Computed values

wolframite-type magnesium wolframate [P2/c], -2% biaxial strain in the (010) plane by MACE-MPA-0+D3(BJ) (machine-learned potential) → volume 11.0 Å³ per atom [experimental value: unstrained MgWO4 (P2/c): volume 11.00 Å³/atom (diffraction)]
hafnium(IV) silicate (HfSiO₄) [Cmmm], -3% biaxial strain in the (001) plane by PBE → volume 10.0 Å³ per atom [experimental value: unstrained HfSiO4 (I41/amd): volume 10.73 Å³/atom (diffraction)]
Pb3HfTi2O9 [P4mm] by SevenNet-0 (machine-learned potential) (remark: doubtful: it relaxed to a cell whose proportions differ from the given one's by over 8%) → volume 14.0 Å³ per atom
trirutile cobalt(II) antimonate by MACE-MPA-0 (machine-learned potential) → volume 11.7 Å³ per atom [experimental value: volume 11.14 Å³/atom (diffraction)]
C₂InPbY₆ [P4/mmm] by PET-OMAD-S (machine-learned potential) → volume 23.0 Å³ per atom
Al₂HfO₆Sr [Imm2], at 3 GPa by PET-MAD-S 1.6 (machine-learned potential) → volume 10.1 Å³ per atom
ilmenite-type SnTiO3 [R-3] by PBEsol → volume 15.3 Å³ per atom
AsGaIn₂P₂ [P3m1], +3% biaxial strain in the (10-10) plane by PET-OMAD-S (machine-learned potential) → volume 25.5 Å³ per atom